{"compound": "ordered Sn0.125Si0.375Ge0.5", "space_group": "Pmm2", "system": "+1% biaxial strain in the (001) plane", "method": "PBE", "remark": "without LO-TO splitting", "highest Γ-point phonon frequency [cm⁻¹]": 384}
{"compound": "AlAsCr2", "space_group": "P2_1", "system": "+3% biaxial strain in the (100) plane", "method": "PBEsol", "calculated bandgap energy [eV]": 0.0}
{"compound": "defect chalcopyrite CdIn2Se4", "space_group": "I-4", "system": "+2.4% biaxial strain in the (100) plane", "method": "PBE", "total energy per atom referenced to zero strain [meV per atom]": 3.068, "⟨σ∥⟩ (tension positive) [GPa]": 0.758}
{"compound": "NbO4Ti", "space_group": "Cmmm", "method": "PW91", "volume per atom [Å3/atom]": 11}
{"compound": "NiB (nickel monoboride)", "space_group": "Pnma", "experiment": "NiB (CrB type, Cmcm): density = 7.13 g/cm³", "method": "PBEsol", "mass density [g/cm3]": 7.337, "average distance from each atom to its closest neighbor [angstrom]": 1.946, "unit cell dimension a [angstrom]": 5.421, "b [angstrom]": 2.960, "c-axis lattice parameter [angstrom]": 3.922, "⟨dNN⟩ (Ni site, 7-fold coordination) [angstrom]": 2.135}
{"compound": "ordered Zr0.4Ti0.6N", "space_group": "R-3m", "system": "-0.5% biaxial strain in the (0001) plane", "method": "AM05", "volume per atom [Å3/atom]": 10}
{"compound": "ordered W0.8Mo0.2C", "space_group": "Cm", "method": "PBEsol", "ΔHf [eV per atom]": -0.2}
{"compound": "Ta2NbPS10", "space_group": "Pmm2", "method": "PBE", "remark": "doubtful: the cell's symmetry or starting geometry may have kept it from a lower structure", "density of states within about 0.4 eV of the Fermi energy [states/eV per atom]": 0.422}
{"compound": "wurtzite indium monoantimonide", "experiment": "InSb (F-43m): Knoop hardness = 2.16 GPa, longitudinal speed of sound = 3.8 km/s, transverse speed of sound = 1.91 km/s (293 K); InSb (sphalerite, F-43m): Poisson's ratio = 0.27; InSb (zincblende, F-43m): Debye temperature = 200 K (from elastic constants)", "method": "PBEsol", "remark": "doubtful", "elastic tensor component C44 [GPa]": 16.20, "Poisson's ratio (Voigt–Reuss–Hill average)": 0.308, "empirical Vickers hardness estimate [GPa]": 2.853, "polycrystalline longitudinal sound velocity [km s⁻¹]": 3.462, "polycrystalline transverse sound velocity [km s⁻¹]": 1.825, "Debye characteristic temperature from elastic data [K]": 186.4}
{"compound": "CdTi", "space_group": "P4/nmm", "system": "on the lattice of TiAg", "method": "r2SCAN", "average distance from each atom to its closest neighbor [angstrom]": 2.837, "⟨dNN⟩ (Cd site, 12-fold coordination) [angstrom]": 2.925}
{"compound": "cubic barium yttrium tantalate", "system": "-2% uniaxial strain along [110]", "method": "PET-OMat-S (machine-learned potential)", "volume per atom [Å3/atom]": 15}
{"compound": "SnO2 (tin(IV) oxide)", "space_group": "P3_221", "experiment": "SnO2 (P42/mnm): volume = 11.91 Å³/atom (diffraction)", "method": "LDA", "volume per atom [Å3/atom]": 14}
{"compound": "CoNiSn8", "space_group": "C222", "method": "PBE", "volume per atom [Å3/atom]": 23}
{"compound": "Co2CrFe3O8", "space_group": "R-3m", "system": "+0.75% biaxial strain in the (0001) plane", "method": "rigid-ion Morse (force field)", "volume per atom [Å3/atom]": 10}
{"compound": "K3Cl2Br", "space_group": "I4/mmm", "system": "+3% uniaxial strain along [110]", "method": "PBEsol", "total energy per atom referenced to zero strain [meV per atom]": 2.853, "uniaxial tensile stress (negative in compression) [GPa]": 0.948}
{"compound": "ordered Sn0.5Ge0.5O2", "space_group": "Pnc2", "method": "r2SCAN", "average electron effective mass [mₑ]": 0.21}
{"compound": "MoSSe", "system": "2D slab, +0.5% biaxial strain in its plane", "method": "PBE", "remark": "without LO-TO splitting", "highest Γ-point phonon frequency [cm⁻¹]": 427}
{"compound": "IrO2 (iridium(IV) oxide)", "space_group": "P4_2/mnm", "experiment": "volume = 10.68 Å³/atom (diffraction)", "method": "PBE", "volume per atom [Å3/atom]": 11}
{"compound": "BInNP", "space_group": "R3m", "method": "LDA", "elastic tensor component C33 [GPa]": 349.8, "elastic tensor component C44 [GPa]": 55.54}
{"compound": "S3Se3Sn2Ti", "space_group": "P3m1", "system": "-2.4% uniaxial strain along [1-100]", "method": "SevenNet-l3i5+D3(BJ) (machine-learned potential)", "volume per atom [Å3/atom]": 22}
{"compound": "GeN2OTi", "space_group": "Cc", "method": "GLLB-SC", "hole effective mass mh* harmonically averaged over directions [mₑ]": 2.350}
{"compound": "pyrite-type copper disulphide", "system": "started as Pa-3", "method": "LDA", "density of states within about 0.4 eV of the Fermi energy [states/eV per atom]": 0.463}
{"compound": "CO4Sn", "space_group": "Cc", "system": "+2% biaxial strain in the (001) plane, other dimensions held", "method": "HSE06@PBE", "calculated bandgap energy [eV]": 4.1}
{"compound": "cubic perovskite barium metatitanate", "system": "-1.5% biaxial strain in the (001) plane", "experiment": "unstrained BaTiO3 (phase not stated): electron mass = 10 m_e (smallest effective mass, slightly oxygen-deficient)", "method": "r2SCAN", "average electron effective mass [mₑ]": 0.60}